DFT results

At the DFT-r2SCAN level, Mo2W (Fmmm) shows a lattice parameter a of 3.161 Å, a cell parameter along the b axis of 4.475 Å, a lattice constant c of 13.40 Å, a density of 13.17 g/cm^3, a mean nearest-neighbor separation of 2.735 Å and a minimum distance between any two atoms of 2.733 Å.

At the DFT-r2SCAN level, neutral S_W in a sheet of ordered Mo0.5W0.5S2 (vs. pure elements, 36 atoms/cell) shows a formation energy E_f of 6.35 eV.

According to DFT-PBEsol, the (1 1 0) facet of B2 CoHf (Pm-3m) (film thickness 11.0 Å) (remark: not the ground state) has a mean nearest-neighbor separation of 2.613 Å, a film thickness (nucleus to nucleus) of 8.851 Å and a minimum distance between any two atoms of 2.500 Å.

At the DFT-PBEsol level, Cd3Cl4F2 (I4/mmm) shows an average high-frequency dielectric constant of 2.908.

At the DFT-PBEsol level, Al2NiZnZr2 (C2/m) shows a density of states N(E) averaged over approximately EF ± 0.2 eV of 0.737 states/eV per atom.

According to DFT-PBE, CoNb4Si (P4/mcc) has a density of states N(E) averaged over approximately EF ± 0.4 eV of 0.893 states/eV per atom.

At the rSCAN level, CuNiPt (F-43m) (remark: doubtful) shows a density of states N(E) averaged over approximately EF ± 0.4 eV of 1.001 states/eV per atom and a spin polarization around the Fermi energy of -63.58 %.

At the DFT (LDA) level, Pb4S5Sn (Immm) shows a calculated HOMO-LUMO gap of 0.000 eV and a calculated largest Eg near the Fermi energy of 0.224 eV. Experiment gives Pb0.8Sn0.2S (alloy, Pnma) a band gap of 1.22 eV (295 K, diffuse reflectance).

According to SevenNet-l3i5 (machine-learned potential), Ni substituting for Co (next to 9 Co and 3 Pd) in Co5Pd (R32) (1 in 20) has a ΔE_sub of -0.45 eV.

At the DFT (LDA) level, Hg_Ag in AgInS2 (Fdd2) ((110)-oriented, in-plane biaxial strain of -1%, 1 of 8 sites doped) (remark: doubtful: it includes the strain energy of another functional's geometry) shows a ΔE_sub of 0.55 eV.

At the rev-vdW-DF2 level, neutral Hf_i in FeB-type HfSi (Pnma) (32-atom simulation cell) shows a density of states N(E) averaged over approximately EF ± 0.4 eV of 0.398 states/eV per atom.

According to DFT-PBEsol, BCo3NiY (P6/mmm) (remark: doubtful) has a maximum site-projected spin moment of 0.001 Bohr magnetons and a spin polarization around the Fermi energy of -28.88 %.